Simulation summary

PbMg2O3 (Immm) by PBEsol → atomic volume 12.4 Å^3/atom
BiLiBa (P63/mmc) by r²SCAN → atomic volume 33.5 Å^3/atom
Fe5Pt3 (C2/m) by PBEsol → atomic volume 13.0 Å^3/atom
K3SF (Pm-3m) by PET-OMat-S (machine-learned potential) → atomic volume 26.5 Å^3/atom
ordered Al0.5Ga0.5Te (Cm) by r2SCAN+D3(BJ) → atomic volume 30.9 Å^3/atom
Ruddlesden–Popper SRO327 (I4/mmm), ε_biax = +1% in the (110) plane by PBEsol (remark: doubtful) → atomic volume 12.9 Å^3/atom [lab value: unstrained Sr3Ru2O7 (I4/mmm): volume = 12.96 Å³/atom (diffraction)]
Hg2MgS3 (Cc), ε_[010] = -2.4%, uniaxial by r²SCAN → atomic volume 24.7 Å^3/atom
HfCa6S8 (Fm-3m) by MACE-MPA-0 (machine-learned potential) → atomic volume 24.4 Å^3/atom
AgCuSi4As6 (Cm) by PBEsol → atomic volume 21.2 Å^3/atom
Ge3Si2C (Cm), at p = 3 GPa by PET-OMAD-S (machine-learned potential) → atomic volume 16.9 Å^3/atom
WTiS2Se2 (P-3m1) by rVV10 → atomic volume 20.6 Å^3/atom
BaLa2Pt (R-3m) by r²SCAN → atomic volume 41.9 Å^3/atom